Calculated properties

DFT (LDA) gives Si5GeN8 in Cc a volume per atom of 11 Å3/atom.

SevenNet-0 (machine-learned potential) gives Ti2SnSiO8 in Pmmm a volume per atom of 11 Å3/atom.

DFT-PBE gives CdHgZn2Se4 in P3m1 (+1% biaxial strain in the (11-20) plane) a volume per atom of 27 Å3/atom.

DFT (LDA) gives CaPbRu2O6 in I-42m (remark: doubtful) a volume per atom of 11 Å3/atom.

DFT-PBEsol gives Cr3Si-type Nb3Pt (+3% biaxial strain in the (111) plane) a volume per atom of 17 Å3/atom. As measured, unstrained Nb3Pt (Pm-3n) has a volume of 17.13 Å³/atom (diffraction).

DFT-PBE gives CoVO4 in Cmmm (+2% biaxial strain in the (100) plane) a volume per atom of 10 Å3/atom.

GFN1-xTB (tight binding) predicts that InGaPAs in R3m (+0.75% biaxial strain in the (0001) plane) has a volume per atom of 25 Å3/atom.

SevenNet-l3i5 (machine-learned potential) predicts that Ta2NbN3 in P-62m has a volume per atom of 12 Å3/atom.

SevenNet-l3i5 (machine-learned potential) gives AuCu3O2 in R-3m a volume per atom of 14 Å3/atom.

DFT-PBEsol gives In8P7As in Fmm2 (+1% biaxial strain in the (001) plane) a volume per atom of 26 Å3/atom.

PBE+D3(BJ) gives NbW3S7Se in P3m1 (-1% uniaxial strain along [1-100]) a volume per atom of 18 Å3/atom.

DFT (LDA) gives ZnPb3 in Fm-3m a volume per atom of 26 Å3/atom.

rev-vdW-DF2 predicts that cadmium sulphide in P63/mmc has a volume per atom of 21 Å3/atom. As measured, CdS (F-43m) has a volume of 24.81 Å³/atom (diffraction).

MACE-MPA-0 (machine-learned potential) gives Ta2Si in I4/mcm (+1% biaxial strain in the (100) plane) a volume per atom of 16 Å3/atom.

DFT-PBE predicts that LiNiP in P4/nmm has a volume per atom of 14 Å3/atom.

LAK predicts that B2 PtAl in Pm-3m has a volume per atom of 15 Å3/atom.